Simulation summary

[PBEsol] FeCo2Ni4 in R-3m, #166: E_f = 0.0 eV per atom
[PBEsol] IrCuGa6 in P-6m2, #187: E_f = -0.1 eV per atom
[BLYP] In5GaAlN7 in R3m, #160 (remark: doubtful: it includes the strain energy of another functional's geometry): E_f = -0.2 eV per atom
[PBE] TaVS5 in Pm (remark: doubtful: it includes the strain energy of another functional's geometry): E_f = -0.5 eV per atom
[PBE] RuNbN2 in Pmm2, #25 (remark: doubtful: it includes the strain energy of another functional's geometry): E_f = -0.2 eV per atom
[PET-MAD-S 1.6 (machine-learned potential)] HfTaW2Si4 in Pmmm, #47: E_f = 0.0 eV per atom
[WC] PtV2P2Br2 in C2/m (remark: doubtful: it includes the strain energy of another functional's geometry): E_f = -0.6 eV per atom
[rSCAN] CeNi4Si in Cmmm, #65 (remark: doubtful: it includes the strain energy of another functional's geometry): E_f = -0.6 eV per atom
[PBE] BaSrZr2O6 in Amm2, #38: E_f = -3.3 eV per atom
[SevenNet-l3i5 (machine-learned potential)] Tl2BiAsSnS6 in P3: E_f = -0.3 eV per atom
[WC] HfZr2O6 in C2, #5 (remark: doubtful: it includes the strain energy of another functional's geometry): E_f = -3.2 eV per atom
[PW91] In3AlAs4 in P3m1, #156 (remark: doubtful: it includes the strain energy of another functional's geometry): E_f = -0.3 eV per atom
[SCAN] AuAlMo2O8 in P2, #3 (remark: doubtful: it includes the strain energy of another functional's geometry): E_f = -2.0 eV per atom
[r2SCAN] M'-yttrium orthotantalate: E_f = -3.6 eV per atom [observed: formation enthalpy = -2067 kJ/mol (M' monoclinic, powder, 298 K, oxide melt solution calorimetry with literature oxide enthalpies)]
[LDA] barium calcium tungsten oxide in Fm-3m, #225 (remark: doubtful: it includes the strain energy of another functional's geometry): E_f = -3.2 eV per atom
[MACE-MPA-0 (machine-learned potential)] MgZnSSe in P3m1: E_f = -1.0 eV per atom
[r2SCAN] CuGaO2 in R3m (remark: doubtful: it includes the strain energy of another functional's geometry): E_f = -1.2 eV per atom
[PBE+D3(BJ)] germanium oxide in I41/amd, #141: E_f = -1.5 eV per atom [observed: GeO2 (hexagonal, P3121): formation enthalpy = -132.58 kcal/mol (298 K, fluorine bomb calorimetry)]
[SevenNet-l3i5 (machine-learned potential)] Hf3Zr2B4N in R3m, #160: E_f = -0.7 eV per atom
[LDA] InBP2 in R3: E_f = 0.3 eV per atom
[r2SCAN] ZnCdAl4O8 in F-43m: E_f = -2.8 eV per atom
[PBEsol] Ti2TaC2N in I4mm: E_f = -1.2 eV per atom
[PBE] NbO2 in I41/amd: E_f = -2.6 eV per atom [observed: NbO2 (I41/a): formation enthalpy = -796.2 kJ/mol (298 K)]
[LAK] PtReSe2Te2 in Pm, #6 (remark: doubtful: it includes the strain energy of another functional's geometry): E_f = -0.1 eV per atom